First-principles data

[DFT-PBE] orthorhombic In2AlP2As (Imm2, orthorhombic), -1% uniaxial strain along [010]: conduction-band effective mass = 0.08 m0
[PBE+U] RbFeGeO4 (Pnma): formation enthalpy = -1.99 eV per atom
[DFT-PBE] Sn8SiC (Imm2): volume = 30.3 A^3/atom
[DFT-PBEsol] tetragonal SrMnCoAs2 (I-4m2, tetragonal), -1.6% biaxial strain in the (001) plane (remark: doubtful): strain energy per atom = 2.052 meV per atom
[DFT-PBE] TiSi3O8 (C2/m): volume = 8.7 A^3/atom
[DFT-PBE] SiGe9 (Imm2): G_VRH = 46.82 GPa, E_Hill = 112.2 GPa, Poisson's ratio ν_H in the Hill approximation = 0.198, empirically estimated Vickers hardness = 7.070 GPa, v_L (polycrystal) = 5.093 km/s, S-wave velocity of the polycrystalline material = 3.126 km/s
[MACE-MPA-0 (machine-learned potential)] rhombohedral Cu2MgSi2O6 (R-3, rhombohedral) (remark: without LO-TO splitting): maximum zone-center phonon frequency (no LO-TO splitting) = 967 1/cm
[GFN1-xTB (tight binding)] SiGe (P3m1), -1.5% uniaxial strain along [1-100] (remark: without LO-TO splitting): maximum zone-center phonon frequency (no LO-TO splitting) = 388 1/cm; vs lab value: Si0.5Ge0.5 (diamond-type random alloy, Fd-3m): highest zone-centre phonon 490 cm⁻¹ (film, 300 K, Raman scattering)
[DFT-PBE] Na2O (Fm-3m) (remark: without LO-TO splitting): maximum zone-center phonon frequency (no LO-TO splitting) = 268 1/cm
[DFT-PBE] zinc-blende iron mononitride (F-43m, cubic), +1.5% biaxial strain in the (001) plane, other dimensions held: electronic density of states near the Fermi level (within about 0.2 eV) = 0.675 states/eV per atom, average Fermi velocity = 3.562 10⁵ m/s, strain energy per atom = 7.339 meV per atom, average in-plane stress (tensile positive) = 8.143 GPa
[DFT (LDA)] tetragonal Sr2ZrRuO6 (I4/m, tetragonal), -2% biaxial strain in the (001) plane: magnetic moment per atom = 0.20 μB per atom
[PBEsol0] Y3ReO8 (Cmcm): theoretical minimum vertical band gap = 3.533 eV
[revPBE+D3(BJ)] orthorhombic Ga3As2Sb (Imm2, orthorhombic): volume = 25.0 A^3/atom
[rev-vdW-DF2] TiMoS4 (P-6m2), -0.5% uniaxial strain along [1-100]: unit-cell edge length a = 3.228 Å, cell parameter along the c axis = 12.12 Å, crystallographic density D_x = 4.117 g/cc, average nearest-neighbor distance = 2.416 Å, min. S–1NN distance = 2.412 Å, longest S bond length in the first coordination shell = 2.425 Å
[DFT (LDA)] rhombohedral Si5Ge3Sn2 (R3m, rhombohedral): electronic density of states near the Fermi level (within about 0.2 eV) = 0.143 states/eV per atom, G_VRH = 36.16 GPa, E_Hill = 92.85 GPa, stiffness matrix element C11 = 116.0 GPa, stiffness matrix element C12 = 41.15 GPa, stiffness matrix element C13 = 47.45 GPa
[rSCAN] HfZr3C2N2 (Cm), -4.5% biaxial strain in the (001) plane (remark: doubtful: the k-mesh, or the interpolation on it, may be too coarse): electronic density of states near the Fermi level (within about 0.2 eV) = 0.234 states/eV per atom
[DFT-PBE] tetragonal CaCu2O2 (I41/amd, tetragonal), on the lattice of SrCu2O2 (remark: without LO-TO splitting): maximum zone-center phonon frequency (no LO-TO splitting) = 522 1/cm
[SevenNet-l3i5 (machine-learned potential)] orthorhombic HfTiW2Mo2 (Imm2, orthorhombic), +1% biaxial strain in the (001) plane: strain energy per atom = 2.131 meV per atom, average in-plane stress (tensile positive) = 1.889 GPa
[MS2] hexagonal vanadium monosulfide (P-6m2, hexagonal): volume = 13.2 A^3/atom; vs lab value: VS (P63/mmc): volume 14.21 Å³/atom (diffraction)
[DFT-PBE] tetragonal In4GaAs5 (I-4m2, tetragonal): volume = 28.4 A^3/atom
[optB88-vdW] tetragonal iron(II) selenide (P4/nmm, tetragonal), +3% uniaxial strain along [110] (remark: doubtful): volume = 18.3 A^3/atom; vs lab value: unstrained FeSe (P4/nmm): volume 19.68 Å³/atom (293 K, diffraction)
[HSE06@PBE] monoclinic Sn3GeSi2N8 (Pm, monoclinic), +2% biaxial strain in the (100) plane: theoretical minimum vertical band gap = 2.171 eV
[DFT-PBE] monoclinic Ge3Si3N8 (Pm, monoclinic): conduction-band effective mass = 0.38 m0
[DFT-PBE] tetragonal PbTi2SnO6 (P4/mmm, tetragonal): min. optical phonon freq. at Γ (imag. as negative) = -190.0 1/cm